DFT results

* Hf5 Pd1 (P4/mmm, tetragonal): PBEsol (remark: without LO-TO splitting) top optical phonon 145 cm-1
* Ge7 S1 Se5 Te1 (R3m, rhombohedral): PET-OMat-S (machine-learned potential) shear modulus (Hill average) 20.04 GPa, Young's modulus (Hill average) 50.36 GPa, elastic constant C11 78.73 GPa, elastic constant C12 22.93 GPa, elastic constant C13 25.40 GPa, elastic constant C33 33.11 GPa
* Ca1 O8 Sc4 Sr1 (F-43m, cubic), +2.25% biaxial strain parallel to (110), zero out-of-plane strain: PBEsol (remark: without LO-TO splitting) top optical phonon 603 cm-1
* sulfur (C2221, orthorhombic), +0.75% (001) biaxial strain: rev-vdW-DF2 volume 24.3 Å³/atom; vs experiment: unstrained S (Fddd): volume = 25.78 Å³/atom (diffraction)
* CeCuGe (P63/mmc): r2SCAN (remark: without LO-TO splitting) top optical phonon 216 cm-1
* Cd1 Hg1 S3 Se1 Zn2 (Pm, monoclinic), +1.2% (001) biaxial strain: r2SCAN (remark: without LO-TO splitting) top optical phonon 306 cm-1
* B2 Ca1 Hf1 O6 (R-3c, rhombohedral): PBEsol static permittivity 11.2
* Mg3 S2 Se2 Zn1 (C2, monoclinic): r2SCAN highest zone-centre vibration of the computed cell 341.8 cm⁻¹, energy of mixing from Mg2SSe and Zn2SSe in the I-42d structure 9.353 meV/atom
* 2H-niobium diselenide, applied [1-100]–[0001] shear of +4.5%: HISS theoretical band gap 0.00 eV; vs experiment: unstrained NbSe2 (P63/mmc): band gap = 0 eV (a metal, no gap)
* Au1 Ba1 In2 Si1 (I4mm, tetragonal): PBEsol phonon-limited resistivity at 300 K 23.4 μΩ cm
* D019 Fe3Sn: PBEsol (remark: without LO-TO splitting) top optical phonon 272 cm-1
* Cs1 Lu1 S2 (R-3m, rhombohedral): PBEsol (remark: doubtful) lattice constant c 23.72 Å; vs experiment: a = 3.98, c = 23.91 Å